Calculated properties

With HSE06, we obtain for Ba4MgIn (P4/mmm) (remark: without LO-TO splitting) a top zone-centre optical mode of 161 cm⁻¹.

Calculations on α-B (R-3m) (at 7.5 GPa) with r2SCAN yield a relative change in volume ΔV/V0 of -3.231 %.

With PBEsol, we obtain for KTaO3 (Pm-3m) (remark: doubtful: two programs disagree under PBEsol) a static dielectric constant κ of 700. In experiments on it, the static permittivity is 4000 (cubic perovskite, ceramic, 10 K, LCR meter dielectric spectroscopy).

With MACE-MPA-0 (machine-learned potential), we obtain for HfAuPtZn (F-43m, cubic) (remark: without LO-TO splitting) a top zone-centre optical mode of 126 cm⁻¹.

Calculations on ordered SrMo2Si1.5Ge0.5C (I4mm, tetragonal) with MACE-MPA-0 (machine-learned potential) yield a shear modulus (VRH average) of 66.30 GPa, a Young's modulus (Voigt–Reuss–Hill average) of 170.7 GPa, a highest Gamma-point phonon wavenumber of the calculated cell of 573.9 cm⁻¹, a ΔE_mix vs. P4/mmm SrMo2Si2C and P4/mmm SrMo2Ge2C of -3.514 meV atom⁻¹, a Poisson's ratio from the Hill-averaged bulk and shear moduli of 0.288 and a longitudinal sound speed in the polycrystalline material of 6.065 km s⁻¹.

Calculations on Ti2W3 (R-3m, rhombohedral) with PBEsol yield a volume per atom of 16 Å³/atom.

Calculations on GeZr3C3Sn (Pmm2) with r2SCAN+rVV10 yield an E_form of -0.1 eV/atom.

Calculations on SbScSe2Te (Cm, monoclinic) with HSE06+D3(BJ) yield an average electron effective mass of 0.50 m_e.